We ran DFT (r2SCAN) on Au3Re3W5Ti4 [I4mm] and found that its shear modulus G is 100 GPa and its elastic modulus is 262 GPa. When Ta8Cu9O24 [C2/m] is calculated with DFT (r2SCAN), the shear modulus G is 33 GPa and the elastic modulus is 87 GPa. We ran DFT (r2SCAN) on GaPtLu2 [Fm-3m] and found that its shear modulus G is 34 GPa and its elastic modulus is 92 GPa. When orthorhombic TiLa2O5 is calculated with r²SCAN+U, the shear modulus G is 53 GPa and the elastic modulus is 138 GPa. When Al3Ir8Fe3Li2 [Pm-3m] is calculated with DFT (r2SCAN), the shear modulus G is 126 GPa and the elastic modulus is 320 GPa. We ran r²SCAN+rVV10 on Al4CdLi2Te8 [C2] and found that its shear modulus G is 16 GPa and its elastic modulus is 40 GPa. We ran r²SCAN+U on FeTiTaO6 [Fdd2] and found that its shear modulus G is 56 GPa and its elastic modulus is 154 GPa. We ran DFT (r2SCAN) on Co2Ti2GeTe [I-42d] and found that its shear modulus G is 90 GPa and its elastic modulus is 228 GPa. When MnCoPtSn [F-43m] is calculated with DFT (r2SCAN), the shear modulus G is 60 GPa and the elastic modulus is 160 GPa. We ran DFT (r2SCAN) on W2C [P-31m] and found that its shear modulus G is 175 GPa and its elastic modulus is 451 GPa. Experimentally, it has a Young's modulus of 444 GPa (polycrystal, extrapolated to zero porosity from the density dependence). When LuCaLi3SiN4 [C2/m] is calculated with DFT (r2SCAN), the shear modulus G is 105 GPa and the elastic modulus is 245 GPa. When Pd2SrAs2 [I4/mmm] is calculated with DFT-PBEsol, the shear modulus G is 38 GPa and the elastic modulus is 99 GPa. We ran r²SCAN+rVV10 on GaNbSi [Fdd2] and found that its shear modulus G is 111 GPa and its elastic modulus is 271 GPa. We ran DFT-PBEsol on ordered Zr0.8Ti0.2C [R-3m] and found that its shear modulus G is 170 GPa and its elastic modulus is 412 GPa. When Co3FeTa4Ge4 [P-43m] is calculated with DFT (r2SCAN), the shear modulus G is 108 GPa and the elastic modulus is 275 GPa. We ran DFT (r2SCAN) on GaIr2 [P2/m] and found that its shear modulus G is 105 GPa and its elastic modulus is 280 GPa. We ran DFT (r2SCAN) on Y2NH3 [Pn-3m] and found that its shear modulus G is 68 GPa and its elastic modulus is 167 GPa. When Na2LiAl13Te20 [P1] is calculated with DFT (r2SCAN), the shear modulus G is 14 GPa and the elastic modulus is 33 GPa. We ran DFT (LDA) on BaThSbS [P4/nmm] and found that its shear modulus G is 33 GPa and its elastic modulus is 86 GPa. When LiNiBi [F-43m] is calculated with r²SCAN+rVV10, the shear modulus G is 27 GPa and the elastic modulus is 72 GPa. When ReMn15N16 [Im-3m] is calculated with DFT (r2SCAN), the shear modulus G is 118 GPa and the elastic modulus is 297 GPa. We ran DFT (r2SCAN) on MoWSeS3 [Pnma] and found that its shear modulus G is 29 GPa and its elastic modulus is 70 GPa. When Au2BaSiSe4 [I222] is calculated with r²SCAN+rVV10, the shear modulus G is 11 GPa and the elastic modulus is 30 GPa. We ran DFT (r2SCAN) on barium aluminate [P-31m] and found that its shear modulus G is 45 GPa and its elastic modulus is 117 GPa.